DFT results

formula, symmetry, case, theory, remark, result, measured
Zn7S6Se, "R3m, no. 160", -, LDA, -, mh* (harmonic average over directions) 0.394 m₀, -
Ag2Ga2SSe3, "P3m1, no. 156", -, PBEsol+D3(BJ), -, density of states within about 0.2 eV of the Fermi energy 0.401 states/eV per atom, -
CoNiCu, "Cm, no. 8", -, EAM (force field), -, bulk modulus B 147 GPa, -
NiO2, "Fd-3m, no. 227", "-3% biaxial strain parallel to (001), zero out-of-plane strain", GGA-PBE, -, strain-induced change in total energy 15.19 meV atom⁻¹; mean in-plane stress (negative in compression) -7.577 GPa, -
ZnSiN2, R3m, -, GGA-PBEsol, -, mean atomic volume 10.5 Å3/atom, -
LaAg, Pm-3m, -, PET-OMAD-S (machine-learned potential), -, bulk modulus B 56 GPa, "bulk modulus 48.9 GPa (270 K, from measured elastic constants)"
ordered Hg0.5Zn0.5S, "P3m1, no. 156", -1% equibiaxial strain in (10-10), GGA-PBEsol, -, mean atomic volume 22.0 Å3/atom, -
ZnIn2SnO6, "P-6m2, no. 187", at p = 15 GPa, r²SCAN, -, theoretical band gap Eg 0.00 eV, -
YZrCl2, -, "atomically thin sheet, +2.4% equibiaxial in-plane strain", PET-MAD-S 1.6 (machine-learned potential), without LO-TO splitting, top zone-centre optical mode 290 cm^-1, -
SiC, "P-6m2, no. 187", -, rev-vdW-DF2, -, E_f 1.13 eV atom⁻¹, "SiC (3C, F-43m): formation enthalpy -62.7 kJ/mol (298 K)"
Mg3Be3Zn2S8, C2/m, -, r²SCAN, -, ρ_calc 2.953 g/cc; average nearest-neighbor distance ⟨dNN⟩ 2.253 Å; lattice parameter along the a axis 24.53 Å; b-axis length 3.450 Å; length of lattice vector c 6.591 Å; angle β between the conventional lattice vectors a and c 100.8 deg, -
InGaPAs, "P-4m2, no. 115", -2.4% equibiaxial strain in (110), HSE06@PBE, -, theoretical lowest direct bandgap 0.950 eV, -